Simulation summary

formula & symmetry & case & experimental value & method & remark & highest phonon wavenumber at q = 0 (without LO–TO splitting) [cm-1] \\
\hline
tetragonal Ag$_{4}$Cl$_{3}$Br & I$\bar{4}$2m, no. 121 & ε_[001] = -1.5%, uniaxial & - & PBEsol & without LO-TO splitting & 201 \\
SnBi4Se7 & P-3m1 & on the lattice of SnBi4S7 & - & rVV10 & without LO-TO splitting & 189 \\
hexagonal MoCoN$_{2}$ & P6$_{3}$/mmc, no. 194 & - & - & PBEsol & without LO-TO splitting & 655 \\
SnGe & Pmna & -1% uniaxial strain along [010] & - & PBEsol & without LO-TO splitting & 261 \\
rock-salt indium mononitride & - & ε_[111] = -0.5%, uniaxial & InN (F-43m): highest zone-centre phonon 457 cm⁻¹ (film, Raman scattering) & GFN1-xTB (tight binding) & without LO-TO splitting & 258 \\
hexagonal Hf$_{2}$SiN & P6$_{3}$/mmc, no. 194 & - & - & r²SCAN & without LO-TO splitting & 522 \\
LiCdInSe3 & Cm & +2.4% biaxial strain in the (001) plane, other dimensions held & - & PBEsol & without LO-TO splitting & 343 \\
Al3PSb2 & P3m1 & +0.8% uniaxial strain along [0001] & - & PBEsol & without LO-TO splitting & 423 \\